DFT-PBEsol gives KGeI3 (Pm-3m) a ν$_{VRH}$ of 0.272, a polycrystalline longitudinal sound velocity of 2.966 km/s, a S-wave velocity of the polycrystalline material of 1.661 km/s and a Debye temperature from elastic constants of 161.3 K. PBE+D3 predicts that GaP has a ν$_{VRH}$ of 0.250, a Vickers hardness (empirical model) of 7.455 GPa, a polycrystalline longitudinal sound velocity of 6.093 km/s, a S-wave velocity of the polycrystalline material of 3.516 km/s and a Debye temperature from elastic constants of 421.7 K. Measurements on GaP (F-43m) find a Poisson's ratio of 0.31 (single crystal), a hardness of 940 kgf/mm² (zincblende), a longitudinal speed of sound of 6.32 km/s (298 K), a transverse speed of sound of 3.75 km/s and a Debye temperature of 456 K (zincblende). DFT (LDA) predicts that SrTiO3 (Pm-3m) (on the lattice of SrZrO3) has a ν$_{VRH}$ of 0.149, a polycrystalline longitudinal sound velocity of 6.420 km/s, a S-wave velocity of the polycrystalline material of 4.122 km/s and a Debye temperature from elastic constants of 561.7 K. As measured, unstrained SrTiO3 (I4/mcm) has a Debye temperature of 495 K (single crystal, calorimetric, relaxation calorimetry). As measured, unstrained SrTiO3 (perovskite, Pm-3m) has a Poisson's ratio of 0.226 (298 K, Hill average of single-crystal elastic constants, ultrasonic pulse), a longitudinal speed of sound of 8.029 km/s (298 K, Hill average of single-crystal elastic constants, ultrasonic pulse) and a transverse speed of sound of 4.778 km/s (298 K, Hill average of single-crystal elastic constants, ultrasonic pulse). r2SCAN+rVV10 gives cubic BP a ν$_{VRH}$ of 0.120, a Vickers hardness (empirical model) of 26.52 GPa, a polycrystalline longitudinal sound velocity of 11.66 km/s, a S-wave velocity of the polycrystalline material of 7.661 km/s and a Debye temperature from elastic constants of 1104 K. When BP (F-43m) is measured, the Poisson's ratio is 0.19, the Vickers hardness is 3500 kgf/mm² (microhardness) and the Debye temperature is 985 K.